{"compound": "PbHfO3/KNb0.25Ta0.75O3 interface, strained to PbHfO3 (001)", "method": "a dielectric-dependent hybrid + spin-orbit coupling", "hole barrier from the first layer into the second [eV]": 0.590, "theoretical first layer's gap [eV]": 3.48, "theoretical second layer's gap [eV]": 3.20}
{"compound": "monoclinic C3 La2 N6", "space_group": "C2/c", "method": "r²SCAN", "energy of formation [eV/atom]": -0.90, "lab value": "C3 La2 N6 (phase not stated): formation enthalpy = -229 kcal/mol (298 K)"}
{"compound": "F-43m BN(100) on C2/c BiVO4(010)", "method": "r2SCAN+rVV10", "work of separation [J/m²]": 3.93, "shortest distance across [Å]": 1.47, "interface dipole [eV]": 2.49}
{"compound": "tetragonal Be1 Cd1 P4 Sn2", "space_group": "I-4", "method": "derived from HSE06 and from an estimate of the branch point (r2SCAN)", "shifted height of the branch point above the valence-band top [eV]": 0.417}
{"compound": "bilayer with HfNBr on top of PtSeS", "method": "r2SCAN+rVV10 with HSE06 band edges", "remark": "this method failed a lab check: barrier for holes", "hole barrier from the lower sheet into the upper [eV]": 0.288}
{"compound": "LiBr (100) (Fm-3m)/Ga2O3 (100) (C2/m) stack", "method": "r2SCAN+rVV10 with HSE06 band edges", "valence offset (film less substrate) [eV]": 1.09, "conduction offset (film less substrate) [eV]": 3.06}
{"compound": "film of Au (100) (Fm-3m) on PtP2 (100) (Pa-3)", "method": "r2SCAN+rVV10", "shortest distance across [Å]": 2.33, "interface dipole [eV]": -0.308}
{"compound": "K2PtS2 (001) (Immm) contacted by ZrN (100) (Fm-3m)", "method": "r2SCAN+rVV10 with HSE06 band edges", "remark": "this method failed a lab check: a barrier's change between two metals on one substrate", "electron barrier [eV]": 0.370, "hole barrier [eV]": 2.03}
{"compound": "film of PdTe2 (0001) (P-3m1) on CaMg2N2 (10-11) (P-3m1), coincidence cell 4", "method": "r2SCAN+rVV10", "remark": "this method failed a lab check: work of separation", "work of separation [J/m²]": 0.697}
{"compound": "I4/mmm In(001) on Pnma NdBO3(101)", "method": "r2SCAN+rVV10", "shortest distance across [Å]": 2.43, "interface dipole [eV]": 1.31}
{"compound": "In0.125Ga0.875P/Al0.1875Ga0.8125As0.625P0.375 on GaP(110)", "method": "HSE06 + spin-orbit coupling", "electron barrier from the first layer into the second [eV]": -0.179, "hole barrier from the first layer into the second [eV]": -0.320, "theoretical first layer's gap [eV]": 2.03, "theoretical second layer's gap [eV]": 1.53}
{"compound": "film of GeSe (100) (Pnma) on Rb2HgO2 (110) (I4/mmm)", "method": "r2SCAN+rVV10", "work of separation [J/m²]": 0.474, "shortest distance across [Å]": 1.99, "interface dipole [eV]": 2.48}
{"compound": "Sn(100) on ThO2(110) (fluorite structure)", "method": "r2SCAN+rVV10 with HSE06 band edges", "electron barrier [eV]": 2.62}
{"compound": "InGaN2", "space_group": "I-42d", "method": "HSE06", "theoretical least direct gap [eV]": 1.50, "theoretical band gap with spin-orbit coupling [eV]": 1.50, "lab value": "In0.5Ga0.5N (alloy, wurtzite, P63mc): band gap = 1.75 eV (film, 295 K, optical absorption)"}
{"compound": "bilayer with Ca(OH)2 on top of MoSTe", "method": "r2SCAN+rVV10", "binding energy [meV/Å²]": 13.8, "spacing [Å]": 2.63, "interface dipole [eV]": -0.171}
{"compound": "Cu (111)/Ta2C (0001)", "method": "r2SCAN+rVV10", "work of separation [J/m²]": 4.48, "work of adhesion (at most twice the metal's surface energy) [J/m²]": 3.71, "contact angle [degrees]": 0, "spacing [Å]": 2.16}
{"compound": "tetragonal Ba2 S3", "space_group": "I41md", "method": "HSEsol", "theoretical least direct gap [eV]": 2.53, "theoretical band gap with spin-orbit coupling [eV]": 2.52, "density [g/cm³]": 4.43, "energy above competing phases [meV/atom]": 44, "lab value": "density = 4.13 g/cm³ (single crystal, X-ray density, X-ray diffraction)"}
{"compound": "Si3N4 (10-10) (P31c)/Bi2GeO5 (100) (Cmc21) stack", "method": "r2SCAN+rVV10 with HSE06 band edges", "valence offset (film less substrate) [eV]": 1.02, "conduction offset (film less substrate) [eV]": 3.63}
{"compound": "film of WO3 (001) (P4/nmm) on AlGa3N4 (010) (Cm) [wurtzite (11-20)]", "method": "r2SCAN+rVV10", "work of separation [J/m²]": 0.793, "shortest distance across [Å]": 1.85, "interface dipole [eV]": 0.232}
{"compound": "Fm-3m Al(100) on P21/c NdCuS2(011)", "method": "r2SCAN+rVV10", "shortest distance across [Å]": 2.33, "interface dipole [eV]": 0.252}
{"compound": "1L BiOI on a Cu (100) electrode", "method": "r2SCAN+rVV10", "unrelaxed work of separation [J/m²]": 0.592, "spacing [Å]": 2.60, "work function of the contact [eV]": 4.63, "change of vacuum level on adding the sheet [eV]": -0.396}
{"compound": "PbCl2 (100) (Pnma) contacted by LaTe (100) (Fm-3m)", "method": "r2SCAN+rVV10 with HSE06 band edges", "remark": "this method failed a lab check: a barrier's change between two metals on one substrate", "electron barrier [eV]": 0.309, "hole barrier [eV]": 3.95}
{"compound": "film of Ta (100) (Im-3m) on CaS (100) (Fm-3m), coincidence cell 2", "method": "r2SCAN+rVV10", "shortest distance across [Å]": 2.59, "interface dipole [eV]": 2.13}
{"compound": "BeS (110) (F-43m) contacted by Sb (0001) (R-3m)", "method": "r2SCAN+rVV10 with HSE06 band edges", "remark": "this method failed a lab check: a barrier's change between two metals on one substrate", "electron barrier [eV]": 1.29, "hole barrier [eV]": 2.79}